At the DFT-HSE06 level, the point defect Sn_Ga (site 2 of 3) in orthorhombic AlGa2Sb3 in Pmm2 (1-in-8 replacement) shows a computed widest DOS gap near the Fermi level E_F of 0.777 eV and a computed E_LUMO − E_HOMO of 0.000 eV.
According to optB86b-vdW, the point defect Br_S in rhombohedral Sb2SSe2 in R3m (1-in-7 replacement) has a computed widest DOS gap near the Fermi level E_F of 0.430 eV and a computed E_LUMO − E_HOMO of 0.000 eV. Measurements on Sb2SSe2 (alloy, Pnma) find a band gap of 1.25 eV (nanostructure, optical absorption).
According to DFT-HSE06, the point defect In_Hg in orthorhombic HgLiCsSe2 in Cmme (1-in-6 replacement) has a computed widest DOS gap near the Fermi level E_F of 1.874 eV and a computed E_LUMO − E_HOMO of 0.000 eV.
At the mBEEF level, rhombohedral NbLiO3 in R3c shows a computed widest DOS gap near the Fermi level E_F of 4.038 eV and a computed E_LUMO − E_HOMO of 4.038 eV. Experiment gives NbLiO3 (R3c) an optical gap of 3.72 eV (single crystal, undoped).